{"compound": "Ba₂InGaO₅", "space_group": "Cm, monoclinic", "system": "(001) biaxial strain, ε = -0.5%", "method": "mBJ", "hole eff. mass (directional harmonic avg.) [m_e]": 3.663}
{"compound": "Zn₂Cd₂SSeTe₂", "space_group": "Amm2, orthorhombic", "system": "(001) biaxial strain, ε = -0.8%", "method": "PBEsol", "hole eff. mass (directional harmonic avg.) [m_e]": 0.147, "total energy per atom referenced to zero strain [meV/atom]": 0.734, "mean in-plane stress σ_∥ (positive = tensile) [GPa]": -0.463}
{"compound": "NaLiBeGeSe₄", "space_group": "I4̄, tetragonal", "system": "uniaxial ε_[001] = +1%, ε_⊥ = 0", "method": "PBEsol", "hole eff. mass (directional harmonic avg.) [m_e]": 0.635, "total energy per atom referenced to zero strain [meV/atom]": 0.201, "applied uniaxial stress (σ > 0 for tension) [GPa]": 0.329}
{"compound": "chalcopyrite copper gallium disulfide", "system": "uniaxial ε_[110] = -3%, ε_⊥ = 0", "observed": "unstrained CuGaS2 (I-42d): hole mass = 0.69 m_e (single crystal, Hall-effect analysis)", "method": "PBEsol", "hole eff. mass (directional harmonic avg.) [m_e]": 0.382, "applied uniaxial stress (σ > 0 for tension) [GPa]": -4.629}
{"compound": "tristrontium tungstate", "space_group": "C2/m, monoclinic", "method": "PBEsol", "hole eff. mass (directional harmonic avg.) [m_e]": 2.492, "median optical transition energy [eV]": 7.573}
{"compound": "lanthanum orthoniobate", "space_group": "I4₁/amd, tetragonal", "method": "SCAN", "remark": "doubtful", "hole eff. mass (directional harmonic avg.) [m_e]": 1.749}
{"compound": "MgTa2O6", "space_group": "P42/mnm", "system": "-3% biaxial strain in the (001) plane", "method": "SCAN+rVV10", "hole eff. mass (directional harmonic avg.) [m_e]": 1.748}
{"compound": "Ga₂AlB₂As₅", "space_group": "Cm, monoclinic", "system": "(010) biaxial strain, ε = -0.5%", "method": "AK13", "hole eff. mass (directional harmonic avg.) [m_e]": 0.244}
{"compound": "Hg₂Zn₃Se₃Te₂", "space_group": "Cm, monoclinic", "method": "r2SCAN", "remark": "doubtful", "hole eff. mass (directional harmonic avg.) [m_e]": 0.124}
{"compound": "rhombohedral BiAlO3", "space_group": "R3c", "method": "PBEsol", "hole eff. mass (directional harmonic avg.) [m_e]": 1.583}
{"compound": "ZrTeClI", "space_group": "R3m, rhombohedral", "method": "LDA", "hole eff. mass (directional harmonic avg.) [m_e]": 0.796}
{"compound": "LaH₂Cl", "space_group": "R3̄m, rhombohedral", "method": "r²SCAN+D3(BJ)", "hole eff. mass (directional harmonic avg.) [m_e]": 0.505, "G_Hill [GPa]": 22.13, "aggregate Young's modulus Y (VRH) [GPa]": 55.13, "elastic constant C11 [GPa]": 118.7, "elastic constant C12 [GPa]": 32.69}
{"compound": "BaFeSeO₆", "space_group": "P312, trigonal", "method": "rSCAN", "remark": "doubtful", "hole eff. mass (directional harmonic avg.) [m_e]": 3.042}
{"compound": "GaAl₂As₃", "space_group": "P3m1, trigonal", "system": "(0001) biaxial strain, ε = +2.4%", "method": "r2SCAN", "hole eff. mass (directional harmonic avg.) [m_e]": 0.211, "total energy per atom referenced to zero strain [meV/atom]": 13.41, "mean in-plane stress σ_∥ (positive = tensile) [GPa]": 3.796}
{"compound": "PbCdF4", "space_group": "P4/mmm", "system": "at 15 GPa", "method": "mBEEF", "hole eff. mass (directional harmonic avg.) [m_e]": 2.237}
{"compound": "PbSrPBr", "space_group": "R3m, rhombohedral", "method": "rev-vdW-DF2", "hole eff. mass (directional harmonic avg.) [m_e]": 0.733, "median optical transition energy [eV]": 4.006}
{"compound": "Cs₂TiBr₄I₂", "space_group": "Immm, orthorhombic", "method": "LDA", "hole eff. mass (directional harmonic avg.) [m_e]": 0.764}
{"compound": "bismuth oxyselenide", "space_group": "I4/mmm, tetragonal", "system": "uniaxial ε_[100] = -2.4%, ε_⊥ = 0", "observed": "unstrained Bi2O2Se (I4/mmm): hole mass = 0.3 m_e (single crystal, transverse, ARPES)", "method": "r2SCAN", "hole eff. mass (directional harmonic avg.) [m_e]": 0.499, "total energy per atom referenced to zero strain [meV/atom]": 6.230, "applied uniaxial stress (σ > 0 for tension) [GPa]": -4.249}
{"compound": "C₁₄H₈S₂", "space_group": "P2₁/c, monoclinic", "system": "P = 4 GPa", "method": "optB88-vdW", "hole eff. mass (directional harmonic avg.) [m_e]": 1.687}
{"compound": "Bi2GeO5", "space_group": "Cmc21", "system": "-2.4% uniaxial strain along [010]", "method": "r2SCAN", "hole eff. mass (directional harmonic avg.) [m_e]": 1.520, "total energy per atom referenced to zero strain [meV/atom]": 2.975, "applied uniaxial stress (σ > 0 for tension) [GPa]": -2.495}
{"compound": "YCuSTe", "space_group": "P2₁/c, monoclinic", "system": "shear strain of +0.75% between the [010] and [100] directions", "method": "r2SCAN", "hole eff. mass (directional harmonic avg.) [m_e]": 0.457, "total energy per atom referenced to zero strain [meV/atom]": 0.140, "shear stress τ [GPa]": 0.277}
{"compound": "CaWSe₄", "space_group": "P2/c, monoclinic", "method": "mBEEF", "remark": "doubtful: the gap is so narrow that the bands may be inverted", "hole eff. mass (directional harmonic avg.) [m_e]": 0.501}
{"compound": "H₄MnAs₃NS₆", "space_group": "R3, rhombohedral", "method": "r²SCAN+rVV10", "hole eff. mass (directional harmonic avg.) [m_e]": 1.773, "highest spin magnetic moment among all atomic sites [μB]": 4.419}
{"compound": "Hf₂Sn₃S₆Se₄", "space_group": "P3m1, trigonal", "system": "P = 3 GPa", "method": "LDA", "hole eff. mass (directional harmonic avg.) [m_e]": 0.293}
{"compound": "CdSr2O3", "space_group": "C2/c", "method": "PBEsol+D3(BJ)", "remark": "doubtful", "hole eff. mass (directional harmonic avg.) [m_e]": 1.551}
{"compound": "C5FeO5", "space_group": "C2/c", "system": "at 1 GPa", "method": "rVV10", "remark": "doubtful", "hole eff. mass (directional harmonic avg.) [m_e]": 5.359}
{"compound": "Li2O", "space_group": "Pnma", "system": "+1.5% uniaxial strain along [001]", "method": "PBEsol+D3(BJ)", "remark": "doubtful", "hole eff. mass (directional harmonic avg.) [m_e]": 1.504}
{"compound": "Zn2Al3GaTe8", "space_group": "C2", "method": "PBEsol", "hole eff. mass (directional harmonic avg.) [m_e]": 0.265}
{"compound": "SnPt₂S₃Se₃", "space_group": "P3m1, trigonal", "system": "(0001) biaxial strain, ε = -1.6%", "method": "LDA", "hole eff. mass (directional harmonic avg.) [m_e]": 0.565}
{"compound": "Ge₂Sn₂STe₃", "space_group": "P4mm, tetragonal", "method": "LDA (VWN)", "remark": "doubtful: the gap is so narrow that the bands may be inverted", "hole eff. mass (directional harmonic avg.) [m_e]": 0.108}
{"compound": "Mg₂Be₄Se₃Te₃", "space_group": "P3m1, trigonal", "system": "in the Cd₂Be₄Se₃Te₃ lattice", "method": "r2SCAN", "hole eff. mass (directional harmonic avg.) [m_e]": 0.481}
{"compound": "Ba₂BiTaO₆", "space_group": "R3̄, rhombohedral", "system": "shear strain of +3.6% between the [11̄00] and [0001] directions", "method": "GLLB-SC", "remark": "doubtful", "hole eff. mass (directional harmonic avg.) [m_e]": 0.467}